Calculated properties

HSE run on CuNi2Se4 [C2/m], at the lattice parameters of CuFe2Se4 finished: mean density of states in a window of roughly ±0.2 eV centred on E_F = 0.505 states/eV per atom
WC run on Rb2MgMnF6 [Fm-3m], in the ferromagnetic phase finished: volume per atom = 14.3 Å³ per atom
HSEsol run on NiPS3 [C2/m], +3% uniaxial strain along [100], other dimensions held finished: calculated direct gap E_g,dir = 2.818 eV, maximum site-projected spin moment = 1.490 μB [experiment: unstrained NiPS3 (monoclinic layered honeycomb, C2/m): ordered moment 1.05 μB (for Ni, quoted from earlier experiment); unstrained NiPS3 (monoclinic, C2/m): band gap 1.6 eV (approximate)]
HSE run on Y6WO12 [R-3] finished: calculated direct gap E_g,dir = 4.723 eV
GGA-PBEsol run on CoPt5Zn4 [P4/mmm], under biaxial strain of +1% in the (001) plane, other dimensions fixed finished: mean density of states in a window of roughly ±0.2 eV centred on E_F = 0.455 states/eV per atom, spin polarization near the Fermi level = -43.68 %, maximum site-projected spin moment = 2.016 μB, total energy per atom referenced to zero strain = 3.929 meV/atom, average in-plane normal stress (+ tensile, − compressive) = 4.427 GPa
PBEsol+D3(BJ) run on Cu2InAlO4 [P2/m], at 4.5 GPa finished: m_e* = 0.57 m_0
r²SCAN run on RbCrVCl6 [P-31c] (remark: doubtful) finished: m_e* = 4.70 m_0
PBEsol+DMFT run on TiAgGa [P6_3/mmc] finished: largest paramagnetic-state d-shell local moment at long times = 0.435 μB, maximum instantaneous local moment of a d shell = 1.716 μB, quasiparticle mass renormalization = 1.358